Calculated properties

TiRhPdSn (F-43m), at 15 GPa
functional: DFT (PBEsol)
electronic DOS in a window of about ±0.2 eV centered on the Fermi energy: 0.830 states/eV per atom
average Fermi velocity: 2.579 10⁵ m/s

MnCoNi (P3m1), (0001) plane strained biaxially by +1.5%
functional: DFT (PBEsol)
electronic DOS in a window of about ±0.2 eV centered on the Fermi energy: 1.501 states/eV per atom
average Fermi velocity: 2.576 10⁵ m/s
spin polarization ratio near the Fermi energy: 3.51 %
maximum local spin moment: 0.881 μB
average in-plane stress (tensile positive): 8.041 GPa

La2AgCuAs4 (P-4m2)
functional: DFT (PBE)
electronic DOS in a window of about ±0.2 eV centered on the Fermi energy: 0.231 states/eV per atom

FeCoNi6 (P4/mmm)
functional: DFT (PBE)
electronic DOS in a window of about ±0.2 eV centered on the Fermi energy: 1.248 states/eV per atom
spin polarization ratio near the Fermi energy: -75.16 %
maximum local spin moment: 2.789 μB

B1 VC
functional: DFT (PBEsol)
electronic DOS in a window of about ±0.2 eV centered on the Fermi energy: 0.546 states/eV per atom
average Fermi velocity: 4.791 10⁵ m/s

Ta (Fm-3m)
functional: r2SCAN meta-GGA
electronic DOS in a window of about ±0.2 eV centered on the Fermi energy: 1.105 states/eV per atom
average Fermi velocity: 5.856 10⁵ m/s
E − E_bcc: 236.9 meV atom⁻¹

LiZnSn2 (P-3m1)
functional: DFT (PBEsol)
electronic DOS in a window of about ±0.2 eV centered on the Fermi energy: 0.353 states/eV per atom
average Fermi velocity: 8.825 10⁵ m/s

IrRhAl2 (P4/mmm)
functional: DFT (PBE)
electronic DOS in a window of about ±0.2 eV centered on the Fermi energy: 0.311 states/eV per atom
average Fermi velocity: 4.412 10⁵ m/s
free-carrier plasma energy averaged over all directions: 4.553 eV
ħω_p,ab: 4.564 eV
c-axis Drude plasma frequency: 4.531 eV
⟨ρλ⟩ (orientational average): 17.70 10⁻¹⁶ Ω m²

NiO, sheet
functional: DFT (PBEsol)
electronic DOS in a window of about ±0.2 eV centered on the Fermi energy: 0.829 states/eV per atom
spin polarization ratio near the Fermi energy: -35.45 %
maximum local spin moment: 0.732 μB

Ni (I4/mmm), at 8 GPa
functional: WC
electronic DOS in a window of about ±0.2 eV centered on the Fermi energy: 1.312 states/eV per atom
average Fermi velocity: 3.418 10⁵ m/s
spin polarization ratio near the Fermi energy: -56.78 %
maximum local spin moment: 0.594 μB
experiment: Ni (Fm-3m) at ambient pressure: ordered moment = 0.62 μB (for Ni, neutron scattering)

MnRhB2P2 (Pm)
functional: DFT (PBE)
electronic DOS in a window of about ±0.2 eV centered on the Fermi energy: 0.271 states/eV per atom
spin polarization ratio near the Fermi energy: 27.38 %
maximum local spin moment: 1.897 μB

MnFeSe2 (P-4m2)
functional: DFT (PBE)
electronic DOS in a window of about ±0.2 eV centered on the Fermi energy: 0.792 states/eV per atom
average Fermi velocity: 2.505 10⁵ m/s
spin polarization ratio near the Fermi energy: 11.62 %
maximum local spin moment: 1.691 μB